Calculated properties

HSE06 run on BiMoN3 (space group Pmc2_1) finished: computed smallest direct gap = 1.692 eV
HSE06 run on Ga2Al4P3As3 (space group P3m1) finished: computed smallest direct gap = 2.200 eV
HSE06+D3 run on BSeCl (space group Amm2), +1% [010] uniaxial strain finished: computed smallest direct gap = 2.943 eV, energy relative to the unstrained cell = 0.043 meV/atom, uniaxial stress, positive in tension = 0.099 GPa
PBE0 run on MgZnHg4Se4Te2 (space group Cm), under an applied pressure of 4 GPa finished: computed smallest direct gap = 1.577 eV
DSH run on YOBr (yttrium oxide bromide) (space group R-3m), using the YOCl cell parameters finished: computed smallest direct gap = 6.556 eV
HSE06 run on Heusler TiFe2Ge finished: computed smallest direct gap = 1.791 eV
r²SCAN run on Fr2TlInBr6 (space group Fm-3m) finished: computed smallest direct gap = 2.775 eV
LDA+U run on AgFe2IO6 (space group R3) finished: computed smallest direct gap = 1.806 eV
r²SCAN run on CaCdO2 (space group R-3m) finished: computed smallest direct gap = 2.928 eV [experiment: Cd0.5Ca0.5O (alloy, Fm-3m): optical gap 2.83 eV]
HSE06 run on Ge2HfO4 (space group P42/mbc) finished: computed smallest direct gap = 2.849 eV
r2SCANh run on 1T-hafnium disulphide finished: computed smallest direct gap = 2.820 eV
r²SCAN run on InGa2AsP2 (space group I-4m2) finished: computed smallest direct gap = 1.170 eV
HSE06 run on Zn3PBrI2 (space group Pm) finished: computed smallest direct gap = 2.964 eV
HISS run on RbAgAu2Se2 (space group C2/m), using the CsAgAu2Se2 cell parameters finished: computed smallest direct gap = 2.960 eV
LDA run on SO3 (sulfuric anhydride) (space group P2_1/c) finished: computed smallest direct gap = 5.401 eV
r²SCAN run on Ge2N2O (space group Cmc2_1), +2% [010] uniaxial strain finished: computed smallest direct gap = 3.450 eV